Lattice constant a: theory against experiment

CsPbCO3F (P-6m2)
- experiment: 5.389 Å (293 K, diffraction)
- experiment: 5.393 Å (single crystal, 213 K, single-crystal X-ray diffraction)
- calculated, DFT-r2SCAN: 5.414 Å
- calculated, DFT-HSE06: 5.442 Å

2H-CuCrO2
- experiment: 2.974 Å (diffraction)
- calculated, DFT-PBEsol: 2.964 Å

BaAu2Sn2 (P4/nmm)
- experiment: 4.793 Å (273 K, diffraction)
- calculated, DFT-r2SCAN: 4.839 Å

Mo3C2 (P63/mmc)
- experiment: 3.01 Å (hP10)
- experiment: 3.02 Å (η (hexagonal), quenched from melt, 40 at.% total C, X-ray diffraction)
- experiment: 3 Å (η (hexagonal), annealed at 2000 C, 40 at.% total C, X-ray diffraction)
- calculated, DFT-r2SCAN: 3.095 Å

PaSb2 (P4/nmm)
- experiment: 4.277 Å (ZrSiS type)
- calculated, DFT-r2SCAN: 4.331 Å

RbMnAs (P4/nmm)
- experiment: 4.4 Å (diffraction)
- experiment: 4.426 Å (288.3 K, neutron powder diffraction)
- calculated, DFT-PBEsol: 4.059 Å

YBi2O4Cl (P4/mmm)
- experiment: 3.85 Å (synchrotron powder XRD)
- experiment: 3.849 Å (diffraction)
- calculated, DFT-PBEsol: 3.845 Å
- calculated, DFT-r2SCAN: 3.864 Å
- calculated, DFT-PBE: 3.895 Å

LaRuSi3 (I4mm)
- experiment: 4.26 Å (tetragonal BaNiSn3 type, powder X-ray diffraction)
- experiment: 4.263 Å (BaNiSn3-type tetragonal, powder X-ray diffraction)
- experiment: 4.264 Å (single crystal, 300 K, single-crystal X-ray diffraction)
- calculated, DFT-r2SCAN: 4.26 Å
- calculated, DFT-PBEsol: 4.225 Å
- calculated, DFT-PBE: 4.269 Å